## Rb4LiFe2O8 in Pmn21
a learned potential, on a structure that the potential relaxed and DFT didn't results
V_MLIP (MLIP-relaxed geometry, not DFT-relaxed): 17.02 A^3/atom
MLIP formation energy (MLIP-relaxed structure, no DFT relaxation): -1.555 eV/atom
ML-potential decomposition energy (negative if stable, structure relaxed by the potential and not by DFT): 22 meV per atom

## MnIrSn in P4/nmm, no. 129
a learned potential, on a structure that the potential relaxed and DFT didn't results
V_MLIP (MLIP-relaxed geometry, not DFT-relaxed): 18.02 A^3/atom
MLIP formation energy (MLIP-relaxed structure, no DFT relaxation): -0.239 eV/atom
ML-potential decomposition energy (negative if stable, structure relaxed by the potential and not by DFT): 43 meV per atom
observed: MnIrSn (F-43m): volume = 19.69 Å³/atom (diffraction)